According to rMS-RPBEl, Sn3Bi intermetallic (space group I-42d, tetragonal) has an average DOS within approximately ±0.2 eV of the Fermi level of 0.503 states/eV per atom.

According to HSE06, α-PbO2 (at 2 GPa) has a calculated minimum direct energy gap of 0.275 eV.

At the PBEsol+D4 level, CSe2 (space group R-3c, rhombohedral) (at 1 GPa) shows a m_e* of 1.06 m0.

At the HSE06 level, AgBC4N4 (space group P-43m, cubic) shows a cell volume per atom of 19.3 Å³ per atom.

At the LDA level, rhombohedral Al4C3 (space group R-3m, rhombohedral) shows a m_e* of 0.35 m0.

According to EAM (force field), Au2Ag3 (space group Immm) has a lowest q = 0 optical phonon frequency ν_opt (minus sign if imaginary) of 47.65 1/cm.

At the LDA level, PbTlGeO3F (space group P-6m2, hexagonal) (at 10 GPa) shows a calculated minimum direct energy gap of 2.256 eV.

According to PBEsol, ZnCdSe4 (space group P21/c) has an E_form of -0.32 eV/atom.

At the HSEsol level, C6H3Cl3 (space group C2/c) (at 2 GPa) shows a calculated E_gap of 4.35 eV.

According to PET-OMat-S (machine-learned potential), the molybdenum aluminum nitride Mo2AlN (space group P63/mmc, hexagonal) (-1% biaxial strain in the (11-20) plane) has a cell volume per atom of 12.7 Å³ per atom.

At the PET-OMAD-S (machine-learned potential) level, GeSc2S2Te2 (space group Imm2) shows a lowest q = 0 optical phonon frequency ν_opt (minus sign if imaginary) of -112.4 1/cm.

At the PET-OMat-S (machine-learned potential) level, Hf3C2N (space group P-3m1, trigonal) shows a second-order elastic constant C44 of 179.8 GPa, a VRH Poisson's ratio of 0.207, a v_L (polycrystal) of 6.072 km s⁻¹, a polycrystalline transverse sound velocity of 3.689 km s⁻¹ and a θ_D from the mean sound velocity of 526.2 K.

At the SOGGA level, the strontium zinc phosphide SrZn5P4 (space group P-3m1, trigonal) shows a cell volume per atom of 17.8 Å³ per atom.

According to r2SCAN, ZrTiZnGa (space group I-4m2) (-2.4% biaxial strain in the (001) plane) has an average DOS within approximately ±0.2 eV of the Fermi level of 0.731 states/eV per atom, an average electron speed at the Fermi level of 3.684 10⁵ m/s, a strain energy E_s of 8.808 meV per atom and a mean in-plane normal stress in the tension-positive convention of -3.362 GPa.

At the rVV10 level, WMoTi4Se2Te10 (space group Cm, monoclinic) (-1% uniaxial strain along [010]) shows an average DOS within approximately ±0.4 eV of the Fermi level of 0.804 states/eV per atom, a strain energy E_s of 0.508 meV per atom and a σ_uniaxial (tensile > 0) of -0.701 GPa.

At the r2SCAN+D3(BJ) level, C8H18P2O4 (space group C2/m, monoclinic) shows a mean P-site bond distance (CN = 2) of 1.628 Å.

According to PBEsol, Ba2HgMoO6 (space group Fm-3m) (remark: doubtful: two programs disagree under PBEsol) has a median optical transition energy of 5.904 eV.

At the TM level, B8P6SbAs (space group Amm2, orthorhombic) (-3.6% uniaxial strain along [001], other dimensions held) shows a calculated minimum direct energy gap of 0.782 eV.

According to PBEsol, TiMoAl6 intermetallic (space group C2/m, monoclinic) has an E_form of -0.37 eV/atom.

According to PET-OMAD-S (machine-learned potential), the barium ruthenium bismuth phosphide BaRu2BiP (space group I4mm, tetragonal) has a cell volume per atom of 22.4 Å³ per atom.

Measurements on unstrained K2Ti4O9 (C2/m) find a band gap of 3.54 eV (optical absorption edge). At the DD-RSH-CAM level, the potassium titanium oxide K2Ti4O9 (space group C2/m, monoclinic) (+2.4% uniaxial strain along [010]) shows a calculated E_gap of 6.54 eV.

At the PET-OMAD-S (machine-learned potential) level, Hf5In3 intermetallic (space group Cmmm, orthorhombic) (remark: without LO-TO splitting) shows a highest-frequency Γ mode without LO–TO splitting of 161 1/cm.

At the r2SCAN level, Na2LiBi3ZrS8 (space group C2/m) shows a cell volume per atom of 24.0 Å³ per atom.

At the PBEsol level, HgLi2GeS3Se (space group Cm, monoclinic) shows a G_H of 15.82 GPa, a Hill Young's modulus E_H of 42.10 GPa, a VRH Poisson's ratio of 0.331, a v_L (polycrystal) of 3.778 km s⁻¹ and a polycrystalline transverse sound velocity of 1.899 km s⁻¹.

At the r2SCAN level, the barium copper oxide Ba2CuO3 (space group Immm, orthorhombic) (-1.2% uniaxial strain along [010]) shows a longest Cu bond length in the first coordination shell of 2.033 Å and a mean transverse normal strain of 0.353 %.

According to LDA, YNi4GaAl2 (space group R-3m) has an E_form of -0.54 eV/atom.

According to PBEsol, ErTi2Ga4 intermetallic (space group I4/mmm, tetragonal) (+1.5% biaxial strain in the (001) plane, other dimensions held) (remark: doubtful: a control may not isolate what it is meant to, or may not be quite as described) has a strain energy E_s of 7.301 meV per atom and a mean in-plane normal stress in the tension-positive convention of 3.787 GPa.

When unstrained TaCo2 (Fd-3m) is measured, the volume is 12.59 Å³/atom (diffraction). According to PBEsol, TaCo2 (space group Fd-3m) (-0.75% biaxial strain in the (001) plane) has a cell volume per atom of 12.1 Å³ per atom.

At the MACE-MPA-0 (machine-learned potential) level, NbW3Mo intermetallic (space group Fmm2, orthorhombic) (+3% uniaxial strain along [010]) shows a strain energy E_s of 13.86 meV per atom and a σ_uniaxial (tensile > 0) of 8.975 GPa.

According to HSE06, Ti3Pt4 intermetallic (space group I4/mmm, tetragonal) has an average DOS within approximately ±0.2 eV of the Fermi level of 0.443 states/eV per atom.

According to HSE06, the molybdenum cobalt gallium carbide MoCoGaC (space group P-3m1, trigonal) has an E_form of 0.05 eV/atom.

According to r2SCAN+SOC, ordered Si0.75Ge0.25C (space group Cm, monoclinic) (Cm order with 33% unlike pairs) (remark: doubtful: it includes the strain energy of another functional's geometry) has a relative energy taking the Cm atomic ordering with 42% unlike-species pairs as zero of -0.834 meV per atom.